Calculated properties

Q: What does r2SCAN give for ordered Sr0.25Ca0.75O3 in C2?
A: The formation energy is -1.6 eV per atom.

Q: What does PBEsol+D3(BJ) give for Mg2Si in Fm-3m (+2.4% uniaxial strain along [111])?
A: The volume is 21 Å³ per atom.
When unstrained Mg2Si (Fm-3m) is measured, the volume is 21.34 Å³/atom (diffraction).

Task: estimate the MACE-MPA-0 (machine-learned potential) result for BaRhSeO6 in P312.
Answer: bulk modulus 87 GPa

Task: estimate the PET-OMat-S (machine-learned potential) result for Mo2NiCuAl4 in Amm2 (remark: without LO-TO splitting).
Answer: highest zone-center phonon frequency 386 cm⁻¹

Q: What does PBEsol give for Cd2Al3 in P-3m1?
A: The calculated band gap is 0.0 eV.

Q: What does SevenNet-0 (machine-learned potential) give for Ba2SrTi3O9 in Cm?
A: The volume is 13 Å³ per atom.

Q: What does r2SCAN give for MnGaAl3 in Imma (spins alternating (110) planes)?
A: The density of states within about 0.2 eV of the Fermi level is 0.278 states/eV per atom, the largest spin moment on one atom is 2.040 μB and the energy relative to the ferromagnetic start is 52.30 meV per Mn atom.

Task: estimate the PET-MAD-S 1.6 (machine-learned potential) result for TiZr3C3 in R3m.
Answer: formation energy -0.9 eV per atom